First-principles data

## PdSe2 [Pa-3]
PBE results
DOS near E$_F$ (about ±0.4 eV): 0.566 states/eV per atom

## fcc cobalt
WC results
DOS near E$_F$ (about ±0.4 eV): 1.078 states/eV per atom
degree of spin polarisation around E$_F$: -68.58 %
highest spin magnetic moment among all atomic sites: 1.720 μB
experiment: Co (cubic close-packed (fcc), nanocrystalline, Fm-3m): ordered moment 1.8 μB (film, 21.6 nm, for Co, 300 K, SQUID magnetometry)

## 1T-niobium disulfide, under +1% of biaxial strain in the (0001) plane
PBE results
DOS near E$_F$ (about ±0.4 eV): 0.513 states/eV per atom

## rock-salt hafnium nitride [Fm$\bar{3}$m, no. 225]
r²SCAN results
DOS near E$_F$ (about ±0.4 eV): 0.292 states/eV per atom

## CdPd$_5$Au$_3$In$_3$Sn$_3$ [Cm, no. 8], close pair
PBEsol results
DOS near E$_F$ (about ±0.4 eV): 0.331 states/eV per atom

## MgSnBi2 [No. 160], Sb on the Sn site (SbSn), 1 in 7
BLYP results
DOS near E$_F$ (about ±0.4 eV): 0.338 states/eV per atom

## Ca$_3$LaSi$_8$ [P$\bar{4}$m2, no. 115], neutral Ca vacancy (site 2 of 2), 24-atom cell
PW91 results
DOS near E$_F$ (about ±0.4 eV): 0.331 states/eV per atom

## fluorite-type nickel disilicide, neutral N in an interstitial position, 24-atom cell
PBEsol results
DOS near E$_F$ (about ±0.4 eV): 0.264 states/eV per atom